Task: estimate the BLYP result for SrNi$_{2}$F$_{6}$ (C2/m, no. 12).
Answer: magnetic moment per atom 0.44 μB/atom

Task: estimate the DFT-PBEsol result for IrCo$_{2}$Ni$_{2}$Al$_{5}$(110) surface (P4mm, no. 99) (6.1 Å film).
Answer: magnetic moment per atom 0.03 μB/atom

Task: estimate the DFT-r2SCAN result for vanadium(IV) oxide (I4$_{1}$/amd, no. 141).
Answer: magnetic moment per atom 0.33 μB/atom

Q: What does PBEsol+SOC give for CoPd$_{2}$(001) surface (Immm, no. 71) (16.2 Å film)?
A: The magnetic moment per atom is 0.90 μB/atom.

Task: estimate the DFT-PBEsol result for LaCo$_{2}$P$_{2}$ (P4/nmm, no. 129).
Answer: magnetic moment per atom 0.11 μB/atom
As measured, LaCo2P2 (I4/mmm) has a net moment of 0.184 μB/atom (at 2 K, from Arrott plots of the magnetisation, on a single crystal).

Q: What does r²SCAN+rVV10 give for Sc$_{4}$Ru$_{3}$Fe(100) surface (I4/mmm, no. 139) (11.2 Å film)?
A: The magnetic moment per atom is 0.40 μB/atom.

Q: What does DFT-HSE06 give for LaCr$_{2}$P$_{2}$(101) surface (I4/mmm, no. 139) (10.7 Å film)?
A: The magnetic moment per atom is 1.20 μB/atom.

Q: What does DFT-r2SCAN give for Ti$_{3}$Co$_{2}$Cu(10$\bar{1}$0) surface (P$\bar{3}$m1, no. 164) (14.5 Å film) (remark: doubtful)?
A: The magnetic moment per atom is 0.14 μB/atom.